Within DFT (r2SCAN), trigonal BaGaSn (#156) is found to have a volume of 32.0 A^3/atom.
Within DFT (r2SCAN), KLaPdO3 (C2/m) is found to have a volume of 16.0 A^3/atom. When KLaPdO3 (C2/m) is measured, the volume is 15.97 Å³/atom (294 K, diffraction).
Within DFT (r2SCAN), double perovskite Sr2YNbO6 is found to have a volume of 14.1 A^3/atom. When it is measured, the volume is 14.05 Å³/atom (293 K, diffraction).
Within DFT (r2SCAN), monoclinic SrCa2C3S (#4) (no spin) is found to have a volume of 18.6 A^3/atom.
orthorhombic Na2SnAs2 (#36) was studied in r2SCAN+rVV10, where its volume equals 24.8 A^3/atom.
orthorhombic CuGa3P2S2 (#31) was studied in DFT (r2SCAN), where its volume equals 19.5 A^3/atom.
Within r2SCAN+rVV10, tetragonal KNbCl6 (#82) is found to have a volume of 28.6 A^3/atom.
rhombohedral CsTaCl6 (#148) was studied in r2SCAN+rVV10, where its volume equals 28.2 A^3/atom.